Simulation summary

We ran r2SCAN on hafnium nitride (#194) and found that its volume is 11.6 Å³ per atom. Measurements on HfN (Fm-3m) find a volume of 11.53 Å³/atom (diffraction).

When ScNbAl2 (P4/mmm) is calculated with r2SCAN, the mean interband ε2 from 800 to 2500 nm is 28.

We ran r2SCAN on Fe3Ni (#123) and found that its net magnetic moment is 2.32 μB per atom.

When Cs4Ru2OCl10 (#61) is calculated with r2SCAN+rVV10, the energy above hull is 28 meV/atom, the cohesive energy is 3.55 eV/atom and the density is 3.71 g/cm³.

When Ti2NiZn (P4mm) is calculated with r2SCAN, the wavelength (dip in reflectance) is 440 nm and the reflectance (dip in reflectance) is 50 %.

When the 193Ir Mössbauer spectrum of ScIrPtSn (F-43m) is calculated with r2SCAN, the isomer shift against Ir metal (Ir) is -0.16 mm/s and the quadrupole splitting (Ir) is 0.00 mm/s.

We ran r2SCAN+U on Ca2VO4 (#14) and found that its formation energy is -3.00 eV per atom.

We ran r2SCAN+rVV10 on InGaCl4 (#62) and found that its mean Bader charge (In) is 0.85 e, its mean Bader charge (Ga) is 1.65 e and its mean Bader charge (Cl) is -0.63 e.

We ran r2SCAN on CaGaGe3 (#11) and found that its mean Bader charge (Ca) is 1.40 e, its mean Bader charge (Ga) is 0.28 e and its mean Bader charge (Ge) is -0.56 e.

We ran r2SCAN on Sr2Pt4ZnAs3 (#115) and found that its absorption of a small sphere in water (400 to 700 nm) is 22 μm²/μm³ and its absorption of a small sphere in water (700 to 1350 nm) is 7.8 μm²/μm³.

We ran HSE06 on δ-TaN (Fm-3m) and found that its computed band gap with spin-orbit coupling is 0.00 eV. Experimentally, TaN (Fm-3m) has a band gap of 0 eV (NaCl type, a metal, no gap).

We ran r2SCAN on Pd2Pt3Ga (#12) and found that its formation energy is -0.27 eV per atom.

When MnCmTeO6 (C2/c) is calculated with HSE06, the computed band gap is 3.00 eV.

When U3O7F (#38) is calculated with r2SCAN+U, the electrons per atom (filled shells, U 6d) is 1.5, the band centre from the valence band top (filled shells, U 6d) is -4.11 eV, the electrons per atom (filled shells, U 5f) is 2.5, the band centre from the valence band top (filled shells, U 5f) is -1.77 eV, the electrons per atom (filled shells, O 2p) is 4.5 and the band centre from the valence band top (filled shells, O 2p) is -3.03 eV.

We ran HSE06 on BaVSbO6 (#163) and found that its computed band gap is 3.15 eV.

We ran r2SCAN on La8Ru3Ir (Cm) and found that its formation energy is -0.32 eV per atom.

When Rb2TlZrOF5 (#107) is calculated with r2SCAN, the volume is 20.5 Å³ per atom.

We ran r2SCAN shifted to the HSE06 gap on Sc2InIO8 (Cmmm) and found that its refractive index at long wavelengths is 1.96, its electronic permittivity is 3.82, its refractive index at 589 nm is 1.99, its birefringence at long wavelengths is 0.128, its birefringence at 589 nm is 0.134 and its Abbe number is 34.

When V(C4O4)F·2H2O (#14) is calculated with r2SCAN+U+rVV10, the bulk over shear modulus is 1.64, the longitudinal sound speed is 5.34 km/s, the transverse sound speed is 3.10 km/s, the mean sound speed is 3.44 km/s, the Debye temperature is 476 K and the minimum lattice thermal conductivity is 1.4 W/(m K).

We ran GW (G0W0@r2SCAN) on BaZr(AsO4)2 (#12) and found that its computed least direct gap is 6.96 eV, its quasiparticle weight at valence top is 0.77, its quasiparticle weight at conduction bottom is 0.82, its computed band gap with spin-orbit coupling is 6.96 eV and its computed least direct gap with spin-orbit coupling is 6.96 eV.

We ran r2SCAN+rVV10 on C19H12N2O2S (P-1) and found that its mean Bader basin volume (C) is 10.5 Å³, its mean Bader basin volume (H) is 6.6 Å³, its mean Bader basin volume (O) is 16.4 Å³, its mean Bader basin volume (N) is 10.9 Å³ and its mean Bader basin volume (S) is 20.6 Å³.

We ran HSE06 on Rb2ScNpTe4 (#10) and found that its computed least direct gap is 1.40 eV.

We ran r2SCAN on BaAg2CrS4 (#121) and found that its mean electron effective mass is 2.30 electron masses.

When Pt2VAl (#123) is calculated with r2SCAN with spin–orbit coupling, the orbital moments (spins along c, V) is -0.014 μB and the orbital moments (spins along a, V) is 0.034 μB.